NaCo2Mo2O10H3 (C2/m) by r2SCAN+U => density 4.07 g cm⁻³
Mg2 Ru1 Zn1 (Fm-3m) by DFT (r2SCAN) => formation energy -0.01 eV/atom
LiMnF4 (P21/c) by DFT (r2SCAN) => total magnetic moment per atom 0.00 μB per atom
CaMnO2 (Fd-3m) by DFT (r2SCAN) => maximum local magnetic moment 4.25 Bohr magnetons, μ_0M_s 0.00 T, ferromagnetic stabilization energy relative to the lowest competing magnetic order -22 meV per magnetic atom
Al2 As1 Bi1 O6 (P-3) by r2SCAN+rVV10 => total magnetic moment per atom 0.00 μB per atom
grattarolaite (Fe3O3(PO4)) by r2SCAN+U => maximum local magnetic moment 3.85 Bohr magnetons, μ_0M_s 0.00 T, ferromagnetic stabilization energy relative to the lowest competing magnetic order -171 meV per magnetic atom; vs measured: ordered moment = 4.14 μB (for Fe, at 4.5 K, by neutron diffraction, on a powder)
La2CeAs3 (P-3m1) by DFT-PBEsol => ΔE(f → empty bands) in the Hubbard-I limit 2.1 eV
Ga2 S11 Sn5 (P-3m1) by DFT (r2SCAN) => density 4.21 g cm⁻³, energy relative to the most stable decomposition products 77 meV/atom, crystal binding energy relative to isolated atoms 3.54 eV/atom, electronic DOS g(EF) 0.12 per eV per atom
Ir1 P1 Sr1 (P-6m2) by r2SCAN+rVV10 => formation energy -0.95 eV/atom
Cu1 Sr1 Te3 Y1 (Cmcm) by r2SCAN+rVV10 => total magnetic moment per atom 0.00 μB per atom
double perovskite Ba2MgWO6 (Fm-3m) by hybrid DFT (HSE06) => computed band gap Eg 4.34 eV
NaLaS2 (Cmmm) by hybrid DFT (HSE06) => total magnetic moment per atom 0.00 μB per atom
Na2Al3Ti2O9 (Cm) by DFT (r2SCAN) => maximum local magnetic moment 0.32 Bohr magnetons, μ_0M_s 0.00 T, ferromagnetic stabilization energy relative to the lowest competing magnetic order -5 meV per magnetic atom
AuVF6 (P2/m) by r2SCAN+U => volume per atom 16.4 Å3/atom
Ba1 Mn2 O6 Pb1 (P63/mmc) by DFT-PBE => incompressibility 122 GPa
RbYS2 (R3m) by hybrid DFT (HSE06) => formation energy -2.04 eV/atom
Au3 Rb1 Se2 (P-3m1) by hybrid DFT (HSE06) => computed direct gap Eg^dir 2.69 eV
N3S4Br (P21/m) by an optimally tuned hybrid (PBE-based, with a spin-orbit correction) => offset of the lowest direct gap above the band gap, calculated with the optimally tuned hybrid 0.05 eV
Bi1 Sb1 Ti6 (F4132) by DFT-PBE => volume per atom 18.3 Å3/atom
F11 P1 Pb2 Sr1 (P1) by r2SCAN+rVV10 => density 5.73 g cm⁻³, crystal binding energy relative to isolated atoms 4.45 eV/atom
K2CrCl6 (Fm-3m) by DFT-PBEsol => bandwidth W of the frontier d manifold 0.38 eV, largest hopping integral in the frontier d bands 0.045 eV, variation in orbital energy among the frontier d orbitals 0.00 eV
Cs4 Pb4 Pd1 Te1 (C2/m) by r2SCAN+rVV10 => computed band gap Eg 0.00 eV
Ni1 O4 Se1 (Cmcm) by DFT (r2SCAN) => computed direct gap Eg^dir 2.78 eV
Ag2 Ba1 Cd1 Sb2 (P21/m) by the learned potential PET-MAD, at its own relaxed structure and not DFT's => MLIP equilibrium volume V0 27.10 Å3/atom, MLFF formation energy at the MLFF-optimized geometry -0.488 eV/atom, MLIP E_hull (MLIP-relaxed structure) 44 meV/atom